Simulation summary

Bi$_{2}$O$_{2}$Se(101) surface (space group I4/mmm), 3.7 Å thick film / LDA / ionization potential (IP): 5.30 eV [expt.: Bi2O2Se (I4/mmm): ionisation energy = 5.1 eV (n-type, valence band level)]
MgSb$_{2}$O$_{6}$(100) surface (space group P4$_{2}$/mnm), 9.5 Å thick film / r²SCAN / ionization potential (IP): 8.60 eV
HfPtS4, sheet / GGA-PBE / ionization potential (IP): 6.14 eV
P-AuBr, freestanding sheet, 3-layer-thick film / LDA / ionization potential (IP): 5.53 eV
BaSeS(010) surface (space group Cc), 9.8 Å thick film / GGA-PBE / ionization potential (IP): 4.37 eV
rhombohedral perovskite BiAlO$_{3}$(11$\bar{2}$0) surface, 8.1 Å thick film / HSE06@PBE / ionization potential (IP): 6.22 eV
LiPN$_{2}$(110) surface (space group I$\bar{4}$2d), 8.1 Å thick film / HSE06@PBE / ionization potential (IP): 7.04 eV
B1 NaF(001) surface, 9.3 Å thick film / revPBE+D3(BJ) / ionization potential (IP): 6.70 eV
hexagonal La$_{2}$O$_{3}$(001) surface, 18.1 Å thick film / vdW-DF-cx / ionization potential (IP): 5.43 eV
BaCdAsF(100) surface (space group P4/nmm), 6.6 Å thick film / rSCAN / ionization potential (IP): 3.68 eV
wurtzite MgTe (space group P63mc), (10-10) surface, 12.0 Å film / HSE06@PBE / ionization potential (IP): 6.31 eV
BiNbS2Se2 (space group Pm), sheet, 2 layers / PBE+D3(BJ) (remark: doubtful) / ionization potential (IP): 5.50 eV
InGaAlAs3, (010) film, about 10 Å thick ({100} on the underlying tetragonal axes), with Sb for the outermost As / PBE+D3 / ionization potential (IP): 4.35 eV
rock-salt CsCl (space group Fm-3m), (001) surface, 6.9 Å film / PBEsol+D3(BJ) / ionization potential (IP): 5.73 eV [expt.: CsCl (Pm-3m): ionisation energy = 7.71 eV (photoelectric threshold)]
InTaS2Se2 (space group Pm), sheet, 1 layer / HSE06 (remark: doubtful) / ionization potential (IP): 6.05 eV
AgBiPI(11$\bar{2}$0) surface (space group R3m), 8.1 Å thick film / HSE06 / ionization potential (IP): 5.30 eV
Al$_{5}$P$_{3}$As$_{2}$(11$\bar{2}$0) surface (space group R3m), 7.9 Å thick film / r²SCAN / ionization potential (IP): 5.85 eV
Sn$_{2}$Se$_{3}$S, freestanding sheet / GGA-PBE / ionization potential (IP): 6.02 eV
YScInN$_{3}$(11$\bar{2}$0) surface (space group P3m1), 6.6 Å thick film / GGA-PBEsol / ionization potential (IP): 3.84 eV
MgCdZnO3 (space group Cm), (010) surface, 8.3 Å film / GGA-PBE / ionization potential (IP): 5.59 eV
Mg$_{2}$Zn$_{2}$Br$_{7}$Cl, freestanding sheet / HSE03 / ionization potential (IP): 7.87 eV
InAlSb$_{2}$(11$\bar{2}$0) surface (space group R3m), 4.5 Å thick film / GGA-PBE / ionization potential (IP): 4.98 eV
In$_{6}$SbAs$_{2}$P$_{3}$(10$\bar{1}$0) surface (space group P31m), 13.0 Å thick film / GGA-PBE / ionization potential (IP): 4.93 eV
rutile TiO$_{2}$(100) surface (space group P4$_{2}$/mnm), 4.6 Å thick film / GGA-PBE / ionization potential (IP): 7.99 eV [expt.: TiO2 (P42/mnm): ionisation energy = 7.36 eV (single crystal, (001) face, photoelectron spectroscopy)]
In$_{2}$TeSe (space group Cm), freestanding sheet, 1-layer-thick film / HSE06@PBE / ionization potential (IP): 6.03 eV
norsethite BaMgC$_{2}$O$_{6}$(11$\bar{2}$0) surface (space group R$\bar{3}$m), 5.0 Å thick film / r²SCAN / ionization potential (IP): 6.80 eV
GeSiO$_{4}$(100) surface (space group P$\bar{4}$2$_{1}$m), 6.5 Å thick film / PBEsol+D3 / ionization potential (IP): 8.50 eV
Cd$_{5}$S$_{4}$Se(11$\bar{2}$0) surface (space group R3m), 6.2 Å thick film / r²SCAN / ionization potential (IP): 6.05 eV
Zr$_{2}$SeS$_{3}$, freestanding sheet / GGA-PBE / ionization potential (IP): 6.16 eV
rhombohedral MoS$_{2}$, freestanding sheet, 2-layer-thick film / HSE06@PBE (remark: doubtful) / ionization potential (IP): 5.53 eV [expt.: MoS2 (2H monolayer, P63/mmc): ionisation energy = 6.02 eV (monolayer, UPS)]
Ti$_{2}$Pt$_{2}$GeSi(11$\bar{2}$0) surface (space group R3m), 10.4 Å thick film / r2SCANh / ionization potential (IP): 4.47 eV
InGaPAs(11$\bar{2}$0) surface (space group P3m1), 6.2 Å thick film / HSE06@PBE / ionization potential (IP): 5.77 eV